Simulation summary

Ag₄Fe₂O₅ (Fddd, no. 70); r²SCAN; max. atomic spin moment ms 3.960 Bohr magnetons
SrCoTeO₂ (P4/mmm, no. 123); GGA-PBEsol; max. atomic spin moment ms 1.957 Bohr magnetons
CsK2Ni2F9 (P63/mmc); r²SCAN; max. atomic spin moment ms 1.010 Bohr magnetons
Eu₂ZnB₆O₁₂ (R-3, no. 148); PBE+U; max. atomic spin moment ms 6.740 Bohr magnetons
Mn₂AgF₆ (P321, no. 150); r²SCAN; max. atomic spin moment ms 4.480 Bohr magnetons
Cd2MnSeTe2 (Imm2), -1% biaxial strain in the (001) plane; DFT-LDA; max. atomic spin moment ms 4.676 Bohr magnetons
MnBi2F12 (I-42d); r²SCAN; max. atomic spin moment ms 4.550 Bohr magnetons
NaLiMn3O6 (C2); PBE+U; max. atomic spin moment ms 3.776 Bohr magnetons
PdNiAg₂ (Pmmm, no. 47); GGA-PBEsol; max. atomic spin moment ms 0.423 Bohr magnetons
Y₃Ni₁₃C₂ (P6/mmm, no. 191); GGA-PBE; max. atomic spin moment ms 0.350 Bohr magnetons
Sr2MnNbO6 (I4/mmm); r²SCAN; max. atomic spin moment ms 3.670 Bohr magnetons
Zr6Fe7In16 (I4/mmm); GGA-PBE; max. atomic spin moment ms 2.290 Bohr magnetons
FeCoF₄ (Cmmm, no. 65); GGA-PBE; max. atomic spin moment ms 3.631 Bohr magnetons; VRH shear modulus G 32.17 GPa; Hill-averaged Young's modulus 87.35 GPa; νH 0.358; longitudinal sound velocity vl (polycrystalline) 5.792 km s⁻¹; polycrystalline transverse sound velocity 2.726 km s⁻¹
KFeTe2 (C2/c); GGA-PBE; max. atomic spin moment ms 2.663 Bohr magnetons
LaBiFe₂O₆ (R3, no. 146), (0001)-plane biaxial strain: -2%; GGA-PBE; max. atomic spin moment ms 3.666 Bohr magnetons; mean biaxial stress (tension positive) -6.164 GPa
Mn₂SeSO₈ (Amm2, no. 38), spin-polarized, FM; GGA-PBE; max. atomic spin moment ms 4.510 Bohr magnetons
FeNiP (Pm, no. 6), (010) biaxial strain, ε∥ = +2%, ε⊥ = 0; GGA-PBEsol; max. atomic spin moment ms 2.196 Bohr magnetons
Li₂MnN₂ (P-3m1, no. 164), uniaxial [1-100] strain of -0.75%; optB86b-vdW+U; max. atomic spin moment ms 3.277 Bohr magnetons
cubic SrRuO3 (Pm-3m); HSE (remark: not the ground state); max. atomic spin moment ms 1.379 Bohr magnetons [experiment: SrRuO3 (Pnma): ordered moment 1.4 μB (for Ru, neutron powder diffraction)]
ScBi₂FeO₆ (R3, no. 146); GGA-PBE (remark: not the ground state); max. atomic spin moment ms 4.137 Bohr magnetons
Ba₃Mn₄Bi₈ (P-1, no. 2); GGA-PBE; max. atomic spin moment ms 3.670 Bohr magnetons
CoZnO₂ (P3m1, no. 156), P3m1-type order, 50% pairs of dissimilar atoms; GGA-PBE; max. atomic spin moment ms 2.445 Bohr magnetons
chromium phosphorus tetrasulfide (CrPS₄) (C2/m, no. 12), (001)-plane biaxial strain: -2.25%; DFT-LDA; max. atomic spin moment ms 2.985 Bohr magnetons; strain energy 8.496 meV per atom; mean biaxial stress (tension positive) -3.270 GPa [experiment: CrPS4 (C2/m): ordered moment 2.8 μB (for Cr, give or take 0.1, at 3 K, by neutron diffraction, on a powder)]
Mo₄CoNi (R-3m, no. 166), under an applied pressure of 1.5 GPa; GGA-PBE (remark: doubtful); max. atomic spin moment ms 0.002 Bohr magnetons